LiGaGe2Si5As2 (P31m); r2SCAN+rVV10; bulk modulus 67 GPa
KTaSb2O6 (Pa-3); r²SCAN; bulk modulus 80 GPa
YCBr (C2/m); r2SCAN+D4; bulk modulus 30 GPa
BeAl2SiN4 (I-4); r2SCAN+rVV10; bulk modulus 224 GPa
Mg2Zr2WO6(BO3)2 (C2); r²SCAN; bulk modulus 166 GPa
Ge9O3N10 (P21/m); r²SCAN; bulk modulus 116 GPa
Zr5Al3 (I4/mcm); GGA-PBEsol; bulk modulus 108 GPa
HgInSbTe (I212121); r²SCAN; bulk modulus 37 GPa
LiBiSnS4 (P4/nnc); r2SCAN+rVV10; bulk modulus 22 GPa
TiRe4N3 (P63/mmc); r²SCAN; bulk modulus 389 GPa
SrCu2O3 (Cmmm); r2SCAN+U+rVV10; bulk modulus 113 GPa
ZnSc8Hf3Zr4N16 (R3m); r²SCAN; bulk modulus 233 GPa
Cs4Hf2OF12 (P1); r2SCAN+rVV10; bulk modulus 27 GPa
(OF2)(CF4) (Cm); r2SCAN+rVV10; bulk modulus 9 GPa
Li7B8C8 (P-3m1); r²SCAN; bulk modulus 148 GPa
Ti2BO (Cmcm); r²SCAN; bulk modulus 216 GPa
Sc3N2Se (P63/mmc); r²SCAN; bulk modulus 156 GPa
CsSnCl3 (Pna21); r2SCAN+rVV10; bulk modulus 15 GPa
La5Ni2B2N5 (I4/mmm); r²SCAN; bulk modulus 145 GPa
KTaO2 (P63/mmc); r²SCAN; bulk modulus 163 GPa
KTlSc3Te6 (C2); GGA-PBEsol; bulk modulus 28 GPa
AlNbO4 (I41md); r²SCAN; bulk modulus 229 GPa
Li2In2AlGe2As (Cc); r²SCAN; bulk modulus 55 GPa
LuTaV2O6 (R3); r2SCAN+U; bulk modulus 170 GPa
InN (P42/mnm); r²SCAN; bulk modulus 130 GPa; vs measured: InN (P63mc): bulk modulus 126 GPa (powder)
LiScRhSb (F-43m); GGA-PBEsol; bulk modulus 119 GPa
Pb2PoTe (R-3m); r2SCAN+rVV10; bulk modulus 44 GPa
Ca2(O2)F2 (P21/m); r2SCAN+rVV10; bulk modulus 100 GPa
ZrNb3N3 (Pm-3m); GGA-PBEsol; bulk modulus 289 GPa
CoRu3 (P-6m2); r²SCAN; bulk modulus 291 GPa
Sc10MoN11 (C2/m); GGA-PBEsol; bulk modulus 227 GPa
ThB4 (P4/mbm); r²SCAN; bulk modulus 204 GPa